Simulation summary

| crystal | space group | experiment | functional | volume [Å³/atom] |
|---|---|---|---|---|
| orthorhombic Ta3B4 | #71 | volume 10.30 Å³/atom (diffraction) | DFT-r2SCAN | 10.3 |
| rhombohedral Cs3La3PuO8 | #166 | - | r2SCAN+U | 22.1 |